ferroelectric lithium tantalate in R3c by vdW-DF-cx -> volume 10.6 Å³/atom; vs measured: volume = 10.56 Å³/atom (diffraction)
neodymium zirconate (Nd2Zr2O7) in Fd-3m by RPBE (remark: 4f levels left out) -> computed least direct gap 3.69 eV
tetragonal barium molybdate by revPBE -> electronic permittivity 3.36
manganese phosphorus trisulfide (MnPS3) in C2/m by r2SCAN+rVV10 -> energy of formation -0.67 eV/atom
L12 IrMn3 by AM05 -> energy of formation -0.17 eV/atom
lacunar spinel V4AlS8 in F-43m by PBE+U -> net moment 0.54 μB/atom
rock-salt rubidium iodide in Fm-3m by r2SCAN meta-GGA -> volume 50.7 Å³/atom; vs measured: volume = 49.47 Å³/atom (diffraction)
orthorhombic perovskite lanthanum gallate by vdW-DF2 -> energy of formation -2.87 eV/atom
Heusler Ni2MnSn in Fm-3m by HSE06 hybrid DFT -> volume 13.9 Å³/atom; vs measured: volume = 13.85 Å³/atom (diffraction)
cubic cadmium fluoride by HSE06+D3 -> computed band gap 5.23 eV; vs measured: band gap = 8.0 eV (approximate value)
chromium germanium carbide MAX phase by r2SCAN, at 300 K with vibrations -> volume 12.1 Å³/atom
Ta2K3AsS11 in Cc by HSEsol -> energy of formation -0.94 eV/atom